Calculated properties

Within HSE06@PBE, Sr₃HfZr₂O₉ in Cmmm is found to have a computed direct gap Eg,dir of 5.668 eV. YSc₂InN₄ in P2/m ((001)-plane biaxial strain: +3.6%) was studied in GW (G₀W₀@PBE), where its computed direct gap Eg,dir equals 1.464 eV. When W0.5Mo0.5S2 (alloy, P63/mmc) is measured, the smallest direct gap is 1.85 eV (photoluminescence). ordered W₀.₅Mo₀.₅S₂ in P6̄m2 was studied in PBE0@PBE, where its computed direct gap Eg,dir equals 2.781 eV. MgZn₂SeTe₂ in Imm2 ((001)-plane biaxial strain: -0.8%) was studied in DFT-PBEsol, where its computed direct gap Eg,dir equals 1.156 eV. Within DFT-PBE, SrAl2TiO6 in R32 is found to have a computed direct gap Eg,dir of 1.938 eV. Within HSE06@PBE, tetragonal SrZrO3 in I4/mcm (+0.8% uniaxial strain along [001]) is found to have a computed direct gap Eg,dir of 5.540 eV. Within DFT-PBEsol, BaB₂S₄ in Cc is found to have a computed direct gap Eg,dir of 2.637 eV. Within DFT-PBE, ordered Sn₀.₇₅Ge₀.₂₅O₂ in R3̄ is found to have a computed direct gap Eg,dir of 0.620 eV.